Q: What does r2SCAN+SOC give for La4CuZn (space group P4/mmm) (remark: doubtful: it includes the strain energy of another functional's geometry)?
A: The ΔE_f is -0.14 eV/atom.

Q: What does DFT-r2SCAN give for ordered PdSnTe2.5Se1.5 (space group P1, No. 1)?
A: The average DOS within approximately ±0.4 eV of the Fermi level is 0.489 states/eV per atom.

Q: What does r2SCAN+rVV10 give for CoTi2Ge2 (space group P4/mbm)?
A: The ΔE_f is -0.54 eV/atom.

Task: estimate the DFT (LDA) result for a film with its surfaces parallel to the (100) planes of WRh2Co (approximately 8 Å in thickness, {0001}-oriented in the parent hexagonal frame, molybdenum in place of the outermost cobalt).
Answer: magnetization M 0.00 μB per atom

Task: estimate the SCAN+rVV10 result for the (100) surface of BaGaAl (space group P4/nmm) (4.4 Å film).
Answer: calculated lowest direct band-gap energy E_dir 0.301 eV

Q: What does DFT-HSE06 give for Li12TaBi3O16 (space group R3m, No. 160)?
A: The calculated E_g is 3.38 eV.

Task: estimate the DFT-r2SCAN result for a (010) slab of Hf2MoPtSi2 (space group Pmc2_1, No. 26) (film thickness 15.4 Å).
Answer: average nearest-neighbor distance 2.548 Å, distance between the top and bottom atomic planes of the slab 14.02 Å and minimum interatomic distance 2.406 Å

Task: estimate the DFT-HSE06 result for a (100) slab of Co2AgCu (space group I4/mmm, No. 139) (film thickness 8.9 Å).
Answer: work function φ 4.10 eV

Q: What does DFT-HSE06 give for Al substituting for Zn (site 2 of 3) in Mg3CdZn4O8 (space group C2) (12.5% Al)?
A: The calculated largest spacing between adjacent energy levels near the Fermi level is 2.962 eV and the calculated energy of the lowest unoccupied state relative to the highest occupied state is 0.000 eV.

Task: estimate the PET-MAD-S 1.6 (machine-learned potential) result for Ti2SiWC4 (space group Cm, No. 8).
Answer: atomic volume 12.3 Å³ per atom

Q: What does DFT-HSE06 give for a (100) slab of Co2Pt2Ni5 (space group C2/m, No. 12) (film thickness 10.2 Å)?
A: The work function φ is 4.29 eV.

Task: estimate the vdW-DF-cx result for a Sn substitutional on Zn in Sc3Cu2Zn (space group P4/mmm, No. 123) (sublattice concentration 1/4) (remark: doubtful: it includes the strain energy of another functional's geometry).
Answer: energy of substitution -0.74 eV

Q: What does DFT-PBEsol give for a film with its surfaces parallel to the (101) planes of PtTe (~14 Å thick)?
A: The calculated E_g is 0.00 eV.

Task: estimate the DFT-HSE06 result for a neutral Ti vacancy (15-fold site) in Ti3GeN (space group Cmcm) (30-atom cell, from the pure elements) (remark: doubtful: it includes the strain energy of another functional's geometry).
Answer: E_f 3.40 eV

Q: What does HISS+SOC give for a (100) film of HgZnS2 (about 10 Å thick (on the ordered crystal's own axes))?
A: The VBM depth below vacuum is 6.75 eV.

Q: What does DFT-HSE06 give for a (010) slab of Ga3NP2 (space group Imm2, No. 44) (film thickness 16.4 Å)?
A: The surface energy σ is 0.84 J/m^2.

Q: What does DFT-HSE06 give for a (110) slab of TiNiAg (space group I4mm, No. 107) (film thickness 13.4 Å)?
A: The calculated E_g is 0.00 eV.

Q: What does MS2 give for ordered CdBe2Se2.5S0.5 (space group P1, No. 1) (remark: doubtful: it includes the strain energy of another functional's geometry)?
A: The ΔE_f is -0.79 eV/atom.

Q: What does DFT-HSE06 give for SrMn2Si2 (space group Fmmm, No. 69)?
A: The calculated E_g is 0.00 eV.

Task: estimate the DFT-PBEsol result for a film with its surfaces parallel to the (010) planes of Ni5Al (approx. thickness: 11 Å, orientation: {110} (parent cubic basis)).
Answer: magnetization M 0.27 μB per atom

Q: What does DFT-r2SCAN give for a (10-11) slab of W7Ni6 (space group R-3m, No. 166) (film thickness 4.1 Å)?
A: The surface energy σ is 3.21 J/m^2.

Task: estimate the DFT-r2SCAN result for a (100) slab of Au2Cu2SnBi (space group I4mm, No. 107) (film thickness 8.4 Å).
Answer: work function φ 4.42 eV

Task: estimate the rigid-ion Morse (force field) result for stishovite (SiO2) (space group P4_2/mnm, No. 136).
Answer: atomic volume 8.4 Å³ per atom
Experiment gives SiO2 (P42/mnm) a volume of 7.76 Å³/atom (diffraction).

Task: estimate the N12 result for a neutral Ge vacancy (10-fold site) in PdNi2Ge4 (space group R-3m, No. 166) (28 atoms/cell).
Answer: average DOS within approximately ±0.4 eV of the Fermi level 0.371 states/eV per atom

Task: estimate the mBEEF result for a sheet of In3Ga3SSe5 (space group Cm) (1 layer).
Answer: electron affinity 4.25 eV

Q: What does HSEsol give for a (001) slab of Ca2RhN2 (space group I4/mmm, No. 139) (film thickness 6.1 Å)?
A: The work function φ is 2.41 eV.

Task: estimate the rev-vdW-DF2 result for the neutral Mg self-interstitial in Mg7TiH16 (space group Fm-3m, No. 225) (24 atoms/cell).
Answer: average DOS within approximately ±0.4 eV of the Fermi level 0.099 states/eV per atom, M_tot per cell 0.031 Bohr magnetons and largest on-site spin moment 0.024 Bohr magnetons

Task: estimate the MACE-MPA-0 (machine-learned potential) result for a neutral Mo vacancy (site 1 of 2) in Ta5Mo3 (space group P4/mmm) (32-atom cell, Mo-rich).
Answer: E_f 3.07 eV

Q: What does DFT-PBEsol give for a (100) slab of CdHg2S3 (space group Imm2, No. 44) (film thickness 6.2 Å)?
A: The electron affinity is 4.50 eV.

Task: estimate the PET-OMat-S (machine-learned potential) result for Zr3AuN (space group Pm-3m, No. 221).
Answer: atomic volume 17.7 Å³ per atom

Q: What does DFT-HSE06 give for a (110) slab of Ti2CrZn (space group P4/mmm, No. 123) (film thickness 10.8 Å)?
A: The average DOS within approximately ±0.2 eV of the Fermi level is 0.790 states/eV per atom.

Q: What does MS-B86bl give for a film with its surfaces parallel to the (11-20) planes of Y2PtTe (thickness ≈ 12 Å, indices referred to the ordered cell, Ir substituted for the outermost Pt)?
A: The work function φ is 3.34 eV.